Simulation summary

Calculations on CuMgInTe3 in Cm with HSE06 yield a calculated band gap Eg of 1.42 eV.
With HSE06, we obtain for TiSi2C3 in R3m a calculated band gap Eg of 2.12 eV.
Calculations on phe-BeP2N4 with HSE06 yield a calculated band gap Eg of 5.59 eV.
With HSE06, we obtain for BaSr6PbBe4Ti7O26 in Cm a calculated band gap Eg of 3.18 eV.
With HSE06, we obtain for PtGa2V2Te7 in P63/mmc a calculated band gap Eg of 0.74 eV.
Calculations on ZrSnSi2Se6 in C2 with r2SCAN+rVV10 yield a calculated band gap Eg of 1.10 eV.
With r²SCAN, we obtain for W2RhPt3 in Cm a calculated band gap Eg of 0.00 eV.
With G0W0 with spin-orbit coupling, we obtain for Ba2ZnS3 in Pnma a calculated band gap Eg of 3.50 eV. Measurements on Ba2ZnS3 (Pnma) find a band gap of 3.18 eV (powder, optical absorption spectrum).